According to DFT-r2SCAN, K$_{2}$Na$_{2}$MgZn$_{3}$P$_{4}$ in Fmm2 has a highest zone-centre vibration of the computed cell of 342.0 cm⁻¹ and an energy of mixing from KNaMg2P2 and KNaZn2P2 in the P4mm structure of -0.614 meV/atom.

According to DFT-r2SCAN, Cs$_{4}$CuAu$_{2}$Ag in Pmm2 has a volume of 40.9 Å³ per atom.

At the AM05 level, Al3Co2 in P-3m1 shows a lowest optical phonon at the zone centre (negative if imaginary) of 203.3 cm⁻¹.

According to r2SCAN+D3(BJ), Hf4GaP in I422 has a density of states within about 0.2 eV of the Fermi level of 0.351 states/eV per atom.

According to DFT-HSE06, Sn$_{4}$S$_{3}$O$_{3}$ in Cm has a calculated band gap of 1.43 eV.

At the r2SCAN+D3(BJ) level, 1T-hafnium disulphide (at 4 GPa) shows a volume of 20.5 Å³ per atom.

At the r2SCAN+rVV10 level, wolframite-type nickel molybdate (-3% biaxial strain in the (001) plane, other dimensions held) (remark: not the ground state) shows a largest spin moment on one atom of 1.596 μB, an energy relative to the unstrained cell of 24.72 meV/atom and a mean in-plane stress, positive in tension of -13.73 GPa. In the lab, unstrained NiMoO4 (C2/m) shows an ordered moment of 1.45 μB (for Ni, 1.5 K, neutron powder diffraction).

According to PET-OMat-S (machine-learned potential), Cu$_{2}$SnSiO$_{6}$ in Pmm2 (remark: not the ground state) has a lowest optical phonon at the zone centre (negative if imaginary) of 26.55 cm⁻¹.

According to r2SCAN+D3(BJ), Al$_{4}$P$_{2}$AsSb in R3m has a volume of 22.8 Å³ per atom.

According to DFT-r2SCAN, CoFeB2 in Amm2 has a lowest optical phonon at the zone centre (negative if imaginary) of 218.7 cm⁻¹.

At the DFT-PBEsol level, WPt$_{3}$Cu$_{2}$ in P4/mmm shows a resistivity times mean free path, ρλ (in the basal plane) of 7.742 10⁻¹⁶ Ω m², a resistivity times mean free path, ρλ (along c) of 14.49 10⁻¹⁶ Ω m², a Poisson's ratio (Hill average) of 0.317, a longitudinal speed of sound in a polycrystal of 4.627 km/s, a transverse speed of sound in a polycrystal of 2.397 km/s and an elastic Debye temperature of 332.4 K.

At the MS-PBEl level, CaOsO4 in I41/a shows a magnetic moment of 0.00 μB per atom.